TiVSi$_{2}$ (space group Pmm2, #25), -1.2% biaxial strain in the (010) plane; GGA-PBE; electronic density of states near the Fermi level (within about 0.4 eV): 0.698 states/eV per atom; total energy per atom referenced to zero strain: 2.070 meV atom⁻¹; mean biaxial stress (tension positive): -1.953 GPa
WC (space group Cmcm, #63), -1.2% uniaxial strain along [100]; GGA-PBEsol; lattice constant a: 2.988 angstrom; length of lattice vector b: 9.824 angstrom; c: 2.983 angstrom; crystal density: 14.86 g/cm3; ⟨d$_{NN}$⟩: 2.118 angstrom; shortest bond length from C to its first coordination sphere: 2.118 angstrom; vs experimental value: unstrained WC (hexagonal, P-6m2): density 15.8 g/cm³ (X-ray density)
ordered Ge$_{1.5}$Si$_{1.5}$N$_{4}$ (space group Imm2, #44), +2.25% uniaxial strain along [100]; PBE+D3(BJ); theoretical bandgap energy: 1.95 eV
cubic perovskite CdTiO3 (space group Pm-3m); GGA-PBEsol; volume: 11.3 Å^3/atom; vs experimental value: volume 10.55 Å³/atom (diffraction)
wurtzite MgO, +1.5% biaxial strain in the (11-20) plane; MACE-MPA-0 (machine-learned potential); volume: 12.3 Å^3/atom; vs experimental value: unstrained MgO (Fm-3m): volume 9.34 Å³/atom (296 K, diffraction)
CoBi2MnO6 (space group C2/c); r2SCAN meta-GGA; magnetic moment: 0.60 μ_B/atom
PtSe2, sheet, +1.5% biaxial strain in its plane; GGA-PBE; theoretical E$_{g}$^dir: 1.446 eV
HfZr$_{2}$N$_{3}$ (space group Immm, #71); GGA-PBE; volume: 12.0 Å^3/atom
Hf$_{2}$Ti$_{3}$CN$_{4}$ (space group C2/m, #12), +2% biaxial strain in the (100) plane; PET-OMat-S (machine-learned potential); volume: 11.0 Å^3/atom
ordered Mg$_{0.5}$Zn$_{0.5}$SnO$_{2}$ (space group Pmmm, #47); GGA-PBE; crystal density: 5.817 g/cm3; ⟨d$_{NN}$⟩: 2.175 angstrom; lattice constant a: 3.288 angstrom; length of lattice vector b: 4.328 angstrom; c: 7.846 angstrom; ⟨d$_{NN}$⟩ (Sn site, 6-fold coordination): 2.445 angstrom
Al2Sc3N5 (space group Immm); GGA-PBEsol; theoretical E$_{g}$^dir: 1.010 eV
tetragonal perovskite PbVO$_{3}$, +1.6% biaxial strain in the (110) plane; r2SCAN meta-GGA; lattice constant a: 3.806 angstrom; c: 4.844 angstrom; crystal density: 7.244 g/cm3; ⟨d$_{NN}$⟩: 1.941 angstrom; shortest bond length from Pb to its first coordination sphere: 2.403 angstrom; longest Pb–X distance (X = first-shell neighbor): 2.403 angstrom; vs experimental value: unstrained PbVO3 (P4mm): a = 3.8, c = 4.67 Å (293 K, diffraction)